Calculated properties

formula, space group, case, theory, V/N [Å³/atom], expt.
Ni3NCl3, "Pm-3m, no. 221", -, PBEsol, 13.0, -
Ti2ZrPb3O9, "P4mm, no. 99", -, PBE, 14.4, -
TiHf3O8, "I-42m, no. 121", -, PBE, 10.9, -
TiSi7C8, P3m1, -1.5% biaxial strain in the (0001) plane, PET-OMat-S (machine-learned potential), 10.6, -
NbScSr2O6, "P4/mmm, no. 123", -, SevenNet-l3i5 (machine-learned potential), 13.8, -
Fe6Mg4O13, "Fmm2, no. 42", -, PBE+U, 14.1, -
InBP2, "P-4m2, no. 115", -, PBEsol, 17.5, -
α-PbCsI3, -, -, PBE, 52.6, "PbCsI3 (Pnma): volume = 44.39 Å³/atom (293 K, diffraction)"
TiNiSi4, R-3m, -1% uniaxial strain along [11-20], MACE-MPA-0 (machine-learned potential), 14.7, -
α-cristobalite SiO2, P43212, +1% uniaxial strain along [110], PBE, 15.4, "unstrained SiO2 (P41212): volume = 14.36 Å³/atom (301 K, diffraction)"
Mg2YbSb2, "P-3m1, no. 164", +0.75% biaxial strain in the (0001) plane, PBEsol, 27.7, unstrained Mg2YbSb2 (P-3m1): volume = 28.24 Å³/atom (diffraction)
Sn2TiS3Se3, "P3m1, no. 156", -2.4% biaxial strain in the (0001) plane, r²SCAN+D3(BJ), 22.5, -
Ba2ZrSnO6, P4/mmm, -, SevenNet-l3i5 (machine-learned potential), 15.0, -
Sn2CdZnO6, "Cm, no. 8", -, MACE-MPA-0+D3(BJ) (machine-learned potential), 13.1, -
CuPt-ordered AlGaAs2, -, -, PBE, 23.6, -
epsilon-Ti2N, -, -, LDA, 11.8, volume = 12.37 Å³/atom (diffraction)